Calculated properties

A sheet of In8Te2Se5S (-1.5% uniaxial strain in its plane, at right angles to a shortest lattice vector) was studied in PBE+D3(BJ), where its me* equals 0.18 m_0.
Within RPBE, PbZnS2 (space group R-3m) (remark: doubtful: the gap is so narrow that the bands may be inverted) is found to have a hole effective mass mh* harmonically averaged over directions of 0.324 m_0.
Within GGA-PBEsol, HfSi4C5 (space group I-4) is found to have a static εr of 13.7.
Within HSE, Pb3ZrTi2O9 (space group Cmm2) is found to have a calculated smallest direct gap of 4.298 eV.
ferroselite (FeSe2) (uniaxially strained by -1.5% along [001]) was studied in GGA-PBE (remark: doubtful), where its ΔE vs. the undeformed cell equals 2.434 meV/atom and its uniaxial stress σ (positive in tension) equals -3.017 GPa.
Within GGA-PBE, m-HfO2 (-1.5% (100) biaxial strain, out-of-plane dimension fixed) is found to have a me* of 1.41 m_0.
Within rSCAN, Ti3Ta2Nb2N7 (space group R3m) (at 3 GPa) is found to have a density of states N(E) averaged over approximately EF ± 0.4 eV of 0.406 states/eV per atom.
Ni3Ga (space group Pm-3m) was studied in GGA-PBEsol, where its cell volume per atom equals 11.0 Å3/atom.
Within PBE+rVV10L, VCl2 (space group C2/m) (+2.25% biaxial strain in the (001) plane) is found to have a largest atomic spin magnetic moment of 2.494 Bohr magnetons.
ordered Cd0.25Mg0.75S0.5Se0.5 (space group Cmm2) ((001) biaxial strain, ε = +1.5%) was studied in r2SCAN+D4, where its calculated bandgap energy equals 2.80 eV.
ordered Ge0.625Si0.375 (space group R3m) (uniaxially strained by +2.25% along [0001]) was studied in GFN1-xTB (tight binding), where its ΔE vs. the undeformed cell equals 4.112 meV/atom and its uniaxial stress σ (positive in tension) equals 2.475 GPa.
TaMoS3Se (space group P3m1) ((0001) biaxial strain, ε = +2%) was studied in rev-vdW-DF2, where its density of states N(E) averaged over approximately EF ± 0.2 eV equals 0.433 states/eV per atom, its ΔE vs. the undeformed cell equals 11.79 meV/atom and its mean biaxial stress (tension positive) equals 4.648 GPa.
Sr3AsCl3 (space group Pm-3m) was studied in HSE03, where its calculated bandgap energy equals 2.13 eV.
Within MACE-MPA-0 (machine-learned potential), calcite-type ZnCO3 is found to have a lowest optical-branch frequency at the BZ center (negative for an imaginary mode) of 140.9 cm-1.
Ca3TaO4 (space group Pm-3m) was studied in GGA-PBEsol (remark: doubtful), where its density of states N(E) averaged over approximately EF ± 0.4 eV equals 0.336 states/eV per atom.
Within vdW-DF-cx, SiSn (space group Pm-3m) is found to have a density of states N(E) averaged over approximately EF ± 0.2 eV of 0.531 states/eV per atom, a mean magnitude of the group velocity on the Fermi surface of 14.48 10⁵ m/s and an energy relative to the R-3m phase of 129.7 meV/atom.
cubic perovskite CaSnO3 (space group Pm-3m) was studied in PW91, where its calculated bandgap energy equals 1.41 eV. When CaSnO3 (Pnma) is measured, the optical gap is 4.44 eV (at an unstated temperature).
Co2Ni3Cu3 (space group P4mm) ((110) biaxial strain, ε = +1%) was studied in EAM (force field), where its cell volume per atom equals 11.4 Å3/atom.
Within DFT-LDA, CuFeSeTe (space group Pmm2) (on the lattice of MnFeSeTe) is found to have a density of states N(E) averaged over approximately EF ± 0.2 eV of 0.732 states/eV per atom, a mean magnitude of the group velocity on the Fermi surface of 2.825 10⁵ m/s, a spin polarization near the Fermi level of -5.23 % and a largest atomic spin magnetic moment of 2.136 Bohr magnetons.
Within SevenNet-l3i5 (machine-learned potential), BaTiO3 (space group Amm2) (+2.4% biaxial strain in the (100) plane) is found to have a ΔE vs. the undeformed cell of 4.515 meV/atom and a mean biaxial stress (tension positive) of 2.046 GPa.
hP6-WB2 was studied in PET-OMAD-S (machine-learned potential), where its enthalpy of formation equals -0.42 eV/atom.
VTaGe4 (space group Pmc21) (uniaxially strained by -1% along [001]) was studied in r²SCAN, where its unit-cell edge length a equals 3.466 Å, its unit cell dimension b equals 8.744 Å, its cell parameter along the c axis equals 6.318 Å, its theoretical density equals 9.061 g/cm3, its average nearest-neighbour interatomic distance equals 2.587 Å and its shortest Ta–neighbor distance in the first coordination shell equals 2.678 Å.
Within LDA+U, HfSn2GeO8 (space group Cmm2) is found to have a calculated bandgap energy of 1.60 eV.
Within PET-OMAD-S (machine-learned potential), HfGe4SiN8 (space group R3m) (remark: without LO-TO splitting) is found to have a highest Γ-point phonon frequency of 955 cm-1.